Calculated properties

When hexagonal PdTe (-1.5% uniaxial deformation along [0001]) is calculated with DFT (PBEsol) (remark: without LO-TO splitting), the highest optical phonon frequency at Γ is 201 cm-1.

We ran DFT (PBEsol) on FeCsF6 [No. 166] (remark: without LO-TO splitting) and found that its highest optical phonon frequency at Γ is 667 cm-1.

When TiNb4CN4 [No. 187] is calculated with HSE06 hybrid DFT (remark: without LO-TO splitting), the highest optical phonon frequency at Γ is 690 cm-1.

We ran SevenNet-l3i5 (machine-learned potential) on IrSnF6 [No. 148] (remark: without LO-TO splitting) and found that its highest optical phonon frequency at Γ is 524 cm-1.

We ran DFT (PBEsol) on Cs2CdS2 [Ibam] (+1.6% biaxial strain in the (010) plane) (remark: without LO-TO splitting) and found that its highest optical phonon frequency at Γ is 264 cm-1.

We ran DFT (PBEsol) on ZnCd2Se3 [No. 119] (under 1.5 GPa) (remark: without LO-TO splitting) and found that its highest optical phonon frequency at Γ is 211 cm-1.

When HfTiGe2 [P2/m] is calculated with PET-OMat-S (machine-learned potential) (remark: without LO-TO splitting), the highest optical phonon frequency at Γ is 275 cm-1.

We ran vdW-DF on MgTe [No. 166] (-2% uniaxial deformation along [11-20]) (remark: without LO-TO splitting) and found that its highest optical phonon frequency at Γ is 248 cm-1.

When ordered LuIn1.5Ga1.5N4 [No. 156] is calculated with r2SCAN meta-GGA (remark: without LO-TO splitting), the highest optical phonon frequency at Γ is 705 cm-1.

We ran PET-OMAD-S (machine-learned potential) on RbKZn2Sb2 [P-3m1] (remark: without LO-TO splitting) and found that its highest optical phonon frequency at Γ is 204 cm-1.

When CdAg2SiSSe3 [No. 8] (under biaxial strain of +2% in the (001) plane, other dimensions fixed) is calculated with DFT (PBEsol) (remark: without LO-TO splitting), the highest optical phonon frequency at Γ is 440 cm-1.

When Ga2CdPt2 [No. 164] is calculated with PET-OMat-S (machine-learned potential) (remark: without LO-TO splitting), the highest optical phonon frequency at Γ is 201 cm-1.

We ran HSE06 hybrid DFT on IrBa2O4 [No. 139] (shear strain of +3.6% between the [100] and [001] directions) (remark: without LO-TO splitting) and found that its highest optical phonon frequency at Γ is 585 cm-1.

When cinnabar (HgS) [No. 154] (biaxially strained by +3% in the (0001) plane) is calculated with PET-OMAD-S+D3(BJ) (machine-learned potential) (remark: without LO-TO splitting), the highest optical phonon frequency at Γ is 328 cm-1. In the lab, unstrained HgS (cinnabar, P3121) shows a highest zone-centre phonon of 347.6 cm⁻¹ (powder, Raman spectroscopy).

When B5As2P3 [No. 160] is calculated with GFN1-xTB (tight binding) (remark: without LO-TO splitting), the highest optical phonon frequency at Γ is 772 cm-1.

When ordered Hf0.5Zr0.5O2 [No. 7] (under biaxial strain of +1% in the (001) plane, other dimensions fixed) is calculated with DFT (PBEsol) (remark: without LO-TO splitting), the highest optical phonon frequency at Γ is 703 cm-1.